Crystal  Symmetry  Case  observed  Theory  Mean atomic volume [Å³ per atom]
rock-salt SnS  Fm3̄m, #225  -  volume = 24.39 Å³/atom (diffraction)  GGA-PBEsol  23.7
ordered AlP₀.₅As₀.₂₅Sb₀.₂₅  Pmm2, #25  -1% strain applied along the [010] axis  -  GGA-PBEsol  22.9
AgCl  P6₃mc, #186  -  AgCl (Fm-3m): volume = 21.33 Å³/atom (diffraction)  PET-MAD-S 1.6+D3(BJ) (machine-learned potential)  26.3
ordered Ta₀.₅Nb₀.₅N  Pmm2, #25  -  -  GGA-PBE  11.0